RaMn2P2 [#139] by hybrid DFT (HSE06) => calculated least direct gap 1.32 eV
Ga4SiSb2Te [#121] by HSE06+D3 => calculated least direct gap 1.32 eV, calculated band gap with spin-orbit coupling 0.89 eV, density 5.36 g/cm³, energy above competing phases 26 meV/atom
Ba3Zr2O7 [#139] by hybrid DFT (HSE06) => calculated least direct gap 4.86 eV, calculated band gap with spin-orbit coupling 4.70 eV
CsGdCdTe3 [#63] by hybrid DFT (HSE06) => calculated least direct gap 2.31 eV
Cr4SiSe8 [F-43m] by hybrid DFT (HSE06) => calculated least direct gap 0.76 eV
Ag2CdGeTe4 [#82] by hybrid DFT (HSE06) => calculated least direct gap 0.79 eV
MgCd3Se4 [#215] by hybrid DFT (HSE06) => calculated least direct gap 2.04 eV
LiCuAl2S4 [#82] by hybrid DFT (HSE06) => calculated least direct gap 3.63 eV
Cs2SiP2 [#72] by hybrid DFT (HSE06) => calculated least direct gap 2.46 eV, calculated band gap with spin-orbit coupling 2.03 eV, density 3.52 g/cm³, energy above competing phases -135 meV/atom
O'3-NaNiO2 [C2/m] by DFT (r2SCAN) => calculated least direct gap 0.63 eV
In2Mo3O12 [Pbcn] by PBE0 => calculated least direct gap 6.43 eV, calculated band gap with spin-orbit coupling 6.40 eV, density 3.68 g/cm³, energy above competing phases -85 meV/atom
KLiTiF6 [#149] by DFT (r2SCAN) => calculated least direct gap 5.66 eV
La4O4Se2S [#38] by hybrid DFT (HSE06) => calculated least direct gap 2.53 eV
wurtzite zinc telluride by HSEsol => calculated least direct gap 2.26 eV, calculated band gap with spin-orbit coupling 1.94 eV, density 5.72 g/cm³, energy above competing phases 5 meV/atom [expt.: ZnTe (F-43m): density = 5.7 g/cm³ (300 K); ZnTe (P63mc): band gap = 2.3 eV (nanostructure, micro-photoluminescence of single nanowires at room temperature)]
Bi2(SO4)3 (bismuth sulphate) [#148] by hybrid DFT (HSE06) => calculated least direct gap 6.05 eV, calculated band gap with spin-orbit coupling 4.66 eV, density 3.95 g/cm³, energy above competing phases -42 meV/atom [expt.: Bi2(SO4)3 (phase not stated): density = 5.08 g/cm³]
LaCdAsO [#129] by hybrid DFT (HSE06) => calculated least direct gap 1.85 eV